{"formula": "TiSn2O6", "sg": "P42/mnm", "xc": "a learned potential, Reuss's bound at 300 K, on a structure that the potential relaxed and DFT didn't", "Reuss-averaged bulk modulus BR at 300 K (ML potential) [GPa]": 219.1}
{"formula": "monoclinic strontium chromium oxide Sr2CrO5", "sg": "No. 12", "xc": "r2SCAN+U", "calculated E_gap [eV]": 1.10}
{"formula": "monoclinic potassium arsenide KAs2", "sg": "No. 12", "xc": "r2SCAN meta-GGA", "mass per unit volume [g/cm3]": 3.58, "cohesive energy [eV/atom]": 2.65}
{"formula": "rhombohedral CdAlSbTe", "sg": "No. 160", "xc": "AFQMC on cohesion (against r2SCAN+rVV10)", "change in cohesive energy on going from DFT to auxiliary-field QMC [eV/atom]": -0.08}
{"formula": "hexagonal TcRu intermetallic", "sg": "No. 187", "xc": "r2SCAN meta-GGA", "heat of formation [eV/atom]": -0.07}
{"formula": "tetragonal magnesium zinc sulfide MgZnS2", "sg": "No. 115", "xc": "r2SCAN meta-GGA", "net magnetization [Bohr magnetons per atom]": 0.00}
{"formula": "orthorhombic germanium monosulfide", "sg": "No. 62", "xc": "AFQMC on cohesion (against r2SCAN+rVV10)", "change in cohesive energy on going from DFT to auxiliary-field QMC [eV/atom]": -0.07}
{"formula": "orthorhombic manganese aluminum boride Mn3Al2B2", "sg": "No. 65", "xc": "r2SCAN+DMFT at 600 K with a fixed double counting", "spectral weight on magnetic ions normalised to the total at the poorer edge of the DMFT energy gap, assigned 0 if there is no gap or a broad band sets it [%]": 0.00}
{"formula": "cubic cesium silver aluminum fluoride Cs2AgAlF6", "sg": "No. 225", "xc": "GW (G0W0@HSE06)", "calculated E_gap [eV]": 8.05}
{"formula": "rhombohedral MgZr3Fe8 intermetallic", "sg": "No. 160", "xc": "r2SCAN meta-GGA", "shear modulus [GPa]": 76, "modulus of elasticity in tension [GPa]": 192}
{"formula": "tetragonal iron nickel phosphide FeNi5P", "sg": "No. 123", "xc": "r2SCAN meta-GGA", "net magnetization [Bohr magnetons per atom]": 0.00}
{"formula": "Ti3Pd2", "sg": "P4/mmm", "xc": "r2SCAN meta-GGA", "remark": "the magnetic order is undecided", "net magnetization [Bohr magnetons per atom]": 0.10}
{"formula": "orthorhombic titanium vanadium oxide TiV2O4", "sg": "No. 74", "xc": "r2SCAN+U", "mass per unit volume [g/cm3]": 4.57, "energy above the convex hull of competing phases [meV/atom]": 65}
{"formula": "tetragonal KNb4O5F", "sg": "No. 123", "xc": "r2SCAN meta-GGA", "net magnetization [Bohr magnetons per atom]": 0.00}
{"formula": "orthorhombic strontium calcium silicide SrCaSi", "sg": "No. 62", "xc": "diffusion Monte Carlo on cohesion (with LDA's fixed nodes, against r2SCAN)", "DMC correction to the cohesive energy [eV/atom]": -0.15}
{"formula": "monoclinic C3N3F3", "sg": "No. 15", "xc": "r2SCAN+D4", "volume [Å3/atom]": 13.4}
{"formula": "trigonal LiGeSbTe3", "sg": "No. 156", "xc": "HSE06 hybrid DFT", "calculated E_gap [eV]": 1.07}
{"formula": "orthorhombic FeCo6Ga5 intermetallic", "sg": "No. 65", "xc": "r2SCAN meta-GGA", "bulk elastic modulus [GPa]": 181}
{"formula": "Li3CuV4O12", "sg": "C2", "case": "(11-1) surface", "xc": "r2SCAN meta-GGA", "remark": "perhaps lowered by a distortion", "surface energy per unit area [J m⁻²]": 0.55}
{"formula": "BaB2Se6", "sg": "Cmce", "xc": "HSE06+D3", "calculated E_gap [eV]": 2.57}
{"formula": "c-silicon", "xc": "r2SCAN meta-GGA", "volume [Å3/atom]": 20.2, "experiment": "volume = 20.02 Å³/atom (298 K, diffraction)"}
{"formula": "RhSbAs", "sg": "P21/c", "xc": "r2SCANh", "calculated minimum vertical gap between the valence and conduction bands [eV]": 0.87, "mass per unit volume [g/cm3]": 8.51, "experiment": "band gap = 0.4 eV (ceramic, 300 to 500 K, approximate thermal gap, sintered sample, resistivity vs temperature), density = 8.55 g/cm³ (arsenopyrite, 298 K)"}
{"formula": "orthorhombic K2C2O4 (potassium oxalate)", "sg": "No. 55", "xc": "r2SCAN meta-GGA", "net magnetization [Bohr magnetons per atom]": 0.00}
{"formula": "trigonal Na2Pb2Ge2O7", "sg": "No. 147", "xc": "r2SCAN meta-GGA", "heat of formation [eV/atom]": -1.73}